Calculated properties

| crystal | symmetry | case | method | remark | atomic volume [Å^3/atom] | measured |
|---|---|---|---|---|---|---|
| In<sub>6</sub>PAs<sub>4</sub>Sb | Pm | under biaxial strain of +1% in the (001) plane | r2SCAN | - | 29.5 | - |
| Y-Pd-In-Bi compound Y<sub>4</sub>Pd<sub>4</sub>InBi | P4/m | - | PET-OMAD-S (machine-learned potential) | - | 21.7 | - |
| D022 niobium trialuminide | - | +3.6% axial strain in the [001] direction | PBEsol | - | 16.1 | - |
| HfOS | P213 | - | PET-MAD-S 1.6 (machine-learned potential) | - | 15.2 | - |
| indium aluminum arsenide In<sub>2</sub>AlAs<sub>3</sub> | Pm | -2.4% axial strain in the [100] direction | MACE-MPA-0 (machine-learned potential) | - | 27.1 | - |
| B2 RuGa | Pm-3m | - | r2SCAN | - | 13.5 | volume = 13.64 Å³/atom (diffraction) |
| barium strontium zirconium oxide BaSrZr<sub>2</sub>O<sub>6</sub> | P4/mmm | - | LDA | - | 14.1 | - |
| Y<sub>3</sub>Si<sub>6</sub>N<sub>11</sub> | P4bm | under biaxial strain of -0.75% in the (110) plane | PBEsol | - | 11.7 | - |
| strontium calcium fluoride SrCa<sub>2</sub>F<sub>6</sub> | I4/mmm | under biaxial strain of -1% in the (001) plane | PBE | - | 14.7 | - |
| HfZrN2 | P-6m2 | - | PET-OMat-S (machine-learned potential) | - | 11.9 | - |
| ordered Ni<sub>3</sub>Ge<sub>0.5</sub>Si<sub>0.5</sub> | P4/mmm | - | PET-OMAD-S (machine-learned potential) | - | 10.6 | - |
| potassium gadolinium iridium sulfide KGdIr<sub>2</sub>S<sub>6</sub> | P4/mmm | P = 4 GPa | PBE | doubtful | 19.7 | - |
| In2Ga2P3Sb | P3m1 | - | r2SCAN+rVV10 | - | 24.8 | - |
| Al<sub>3</sub>NPAs | P3m1 | under biaxial strain of +2% in the (0001) plane | r2SCAN | - | 18.1 | - |
| hafnium zirconium niobium nitride HfZrNbN<sub>3</sub> | Imm2 | -2% axial strain in the [100] direction | PBEsol | - | 11.1 | - |
| zinc-blende calcium telluride | - | - | PBEsol | - | 43.0 | CaTe (Fm-3m): volume = 31.93 Å³/atom (diffraction) |